Task: estimate the TASK result for a slab cut parallel to the (11-20) plane of MgHfAs2 (~8 Å thick, indexed on the ordered crystal's axes, outermost As replaced by P).
Answer: calculated band gap E_g 0.56 eV

Q: What does r²SCAN+SOC give for Sr2PdZn [No. 160]?
A: The calculated band gap E_g is 0.00 eV.

Q: What does HSE give for the LuPtP(11-20) surface [No. 187] (d_slab = 6.1 Å)?
A: The calculated band gap E_g is 0.00 eV.

Task: estimate the HSEsol result for the Sc4PS4(110) surface [No. 87] (d_slab = 5.8 Å).
Answer: calculated band gap E_g 0.00 eV

Q: What does HSE12 give for the (11-20) surface of V4AgGaC2 [P-6m2] (7.2 Å film)?
A: The calculated band gap E_g is 0.00 eV.

Q: What does mBEEF give for the AuO(001) surface [No. 15] (d_slab = 7.7 Å)?
A: The calculated band gap E_g is 0.00 eV.

Task: estimate the HSEsol result for the (101) surface of Au2ZnAt4 [I-42m] (11.4 Å film).
Answer: calculated band gap E_g 1.82 eV

Task: estimate the HISS result for Ca2Cu2Sn [No. 15].
Answer: calculated band gap E_g 0.00 eV

Task: estimate the PBEsol0+SOC result for foordite (Nb2SnO6).
Answer: calculated band gap E_g 3.22 eV
In experiments on Nb2SnO6 (C2/c), the optical gap is 2.33 eV (roughly, with about 2.45 eV in most powders from a flux, at an unstated temperature, by diffuse reflectance).

Task: estimate the HSE result for Zn3CdHg2S6 [No. 1].
Answer: calculated band gap E_g 1.97 eV

Q: What does HSE give for Ba2Bi2S5 [No. 12]?
A: The calculated band gap E_g is 2.03 eV.

Task: estimate the HSE result for LiNb3O8 [No. 14].
Answer: calculated band gap E_g 4.62 eV
In the lab, LiNb3O8 (P21/c) shows a band gap of 3.89 eV (powder, optical absorption edge).

Q: What does HSE give for the TaMoN(110) surface [No. 129] (d_slab = 6.5 Å)?
A: The calculated band gap E_g is 0.00 eV.

Task: estimate the r²SCAN+SOC result for In2AlN2As [No. 44].
Answer: calculated band gap E_g 0.00 eV

Task: estimate the r²SCAN result for BaAl2Ti2O8 [P-3].
Answer: calculated band gap E_g 5.29 eV

Task: estimate the r²SCAN result for BaBiBO4 [No. 12].
Answer: calculated band gap E_g 3.44 eV

Q: What does HISS give for the ordered Ga0.2Al0.8As0.6Sb0.4(100) surface [No. 119] (d_slab = 4.2 Å)?
A: The calculated band gap E_g is 2.29 eV.

Task: estimate the HSE result for the RhCuSe4(100) surface [No. 10] (d_slab = 4.8 Å).
Answer: calculated band gap E_g 0.00 eV

Q: What does GAM give for the Li2AgAsS4(100) surface [No. 121] (d_slab = 11.1 Å)?
A: The calculated band gap E_g is 1.47 eV.

Q: What does GGA-PBEsol give for Au2GeO3 [No. 9]?
A: The calculated band gap E_g is 0.32 eV.

Task: estimate the GGA-PBEsol result for the (110) surface of MoRhPt [I4mm] (5.8 Å film).
Answer: calculated band gap E_g 0.00 eV

Task: estimate the HSE06+D3 result for a nanosheet of AsSeCl [No. 12] (2 monolayers).
Answer: calculated band gap E_g 1.73 eV

Q: What does PBEsol0 give for CdGa2SiAs4 [I-42m]?
A: The calculated band gap E_g is 1.93 eV.

Task: estimate the HSE result for the ScTa4Fe5(101) surface [No. 123] (d_slab = 8.9 Å).
Answer: calculated band gap E_g 0.00 eV